Calculated properties

Q: What does HSE06 give for In substituting for Si in CaAlSiO4F (C2/c) (1 in 4)?
A: The lattice constant a is 6.597 Å, the lattice constant b is 8.663 Å, the lattice constant c is 7.151 Å, the mean distance from the doped site to its 4 nearest neighbours is 2.002 Å and the change in volume per atom is 5.317 %.

Q: What does r²SCAN give for a neutral O vacancy (site 1 of 3) in tetragonal K2SrTa2O7 (I4/mmm, #139) (24-atom cell) (remark: doubtful: the moment doesn't fit the electron count, so bands are partly filled on this k-mesh)?
A: The net spin moment of the cell is 1.25 μB and the largest spin moment on one atom is 0.114 μB.

Q: What does PBEsol give for a neutral Cd vacancy (site 4 of 4) in monoclinic Cd4SnS4Se (Cm, #8) (30-atom cell)?
A: The mean outward shift of the defect site's first shell of neighbours is 0.135 Å and the largest shift of a host atom is 0.155 Å.

Task: estimate the PBEsol result for the (11-20) surface of RbGeSbBr6 (P312) (3.6 Å film).
Answer: mean distance to the nearest neighbour 2.689 Å, distance between the film's outermost nuclei 3.725 Å and shortest distance between two atoms 2.455 Å

Q: What does PBEsol give for orthorhombic EuCa2Sn4 (Immm, #71)?
A: The lattice constant a is 4.381 Å, the lattice constant b is 4.635 Å, the lattice constant c is 20.39 Å, the density is 5.672 g/cm³, the mean distance to the nearest neighbour is 3.041 Å and the mean distance from Sn to its 3 nearest neighbours is 2.915 Å.

Q: What does r²SCAN give for a neutral Ir vacancy (site 3 of 5) in orthorhombic Nb5Ir7 (Pmm2, #25) (24-atom cell)?
A: The density of states within about 0.4 eV of the Fermi level is 0.808 states/eV per atom.

Task: estimate the r2SCAN+D3(BJ)-ATM result for orthorhombic BaCaCdAs2 (Cmc21, #36).
Answer: computed smallest direct gap 1.162 eV

Task: estimate the PBEsol result for monoclinic NiAuSn3 (P21/c, #14).
Answer: elastic Debye temperature 189.5 K

Task: estimate the r2SCAN+SOC result for the (101) surface of VMo4Ir5 (P4/mmm) (10.8 Å film).
Answer: density of states within about 0.2 eV of the Fermi level 0.875 states/eV per atom

Task: estimate the HSE06 result for the (001) surface plane of monoclinic Sc2W2C3 (C2/m, #12) (10.3 Å film) (remark: doubtful: it includes the strain energy of another functional's geometry).
Answer: surface energy 2.4 J/m²

Task: estimate the HISS result for a (111) thin film of YbPb3 (about 8 Å thick, with In for the outermost Pb).
Answer: computed band gap 0.0 eV

Q: What does N12 give for the (001) surface plane of orthorhombic Ru3Rh2CoAl6 (Immm, #71) (12.5 Å film) (remark: doubtful: it includes the strain energy of another functional's geometry)?
A: The surface energy is 2.5 J/m².

Task: estimate the AM05 result for TaVSi2AsP (P4mm) (remark: doubtful: it includes the strain energy of another functional's geometry).
Answer: energy of mixing from TaVSi2As2 and TaVSi2P2 in the P4mm structure 29.16 meV/atom

Task: estimate the BEEF-vdW result for the (100) surface plane of orthorhombic BaSrAu4 (Immm, #71) (9.5 Å film) (remark: doubtful: it includes the strain energy of another functional's geometry).
Answer: surface energy 0.6 J/m²

Q: What does r²SCAN give for rhombohedral LaYP2 (R-3m, #166)?
A: The formation energy is -1.8 eV per atom.

Task: estimate the PET-OMat-S+D3(BJ) (machine-learned potential) result for rhombohedral Al5GaN5P (R3, #146).
Answer: shear modulus (Hill average) 93.07 GPa, Young's modulus (Hill average) 234.9 GPa, elastic constant C11 301.4 GPa, elastic constant C12 115.8 GPa, elastic constant C13 81.42 GPa and elastic constant C33 319.7 GPa

Q: What does HSE06 give for monoclinic Cu2In2Te3S (C2, #5)?
A: The density is 5.729 g/cm³, the mean distance to the nearest neighbour is 2.485 Å, the lattice constant a is 13.54 Å, the lattice constant b is 6.067 Å, the lattice constant c is 6.073 Å and the β of the conventional cell is 116.3 °.

Task: estimate the HSE06 result for a (101) thin film of Mg5PdAg4 (about 13 Å thick ({510} on the underlying cubic axes), with Li for the outermost Ag).
Answer: computed band gap 0.0 eV

Q: What does PBEsol give for a (110) thin film of Mg3PdZn (about 9 Å thick (on the ordered crystal's own axes))?
A: The lattice constant a is 5.685 Å, the lattice constant b is 7.099 Å, the mean distance to the nearest neighbour is 2.679 Å and the height between the outermost atoms is 7.287 Å.

Q: What does r²SCAN give for the (010) surface plane of orthorhombic Ta5Pt (Cmmm, #65) (20.2 Å film)?
A: The work function is 4.7 eV.

Q: What does SOGGA give for Na at the Ti position in h-TiAl2 (1 in 12) (remark: doubtful: it includes the strain energy of another functional's geometry)?
A: The substitution energy is 2.6 eV.

Task: estimate the PBEsol result for orthorhombic CoAu3Ni3 (Imm2, #44).
Answer: computed band gap 0.0 eV

Task: estimate the PET-MAD-S 1.6 (machine-learned potential) result for Ag (Fm-3m).
Answer: volume 17 Å³ per atom
Measurements on Ag (Fm-3m) find a volume of 17.06 Å³/atom (diffraction).

Task: estimate the WC result for ε-FeSi-type NiSi.
Answer: density of states within about 0.4 eV of the Fermi level 0.356 states/eV per atom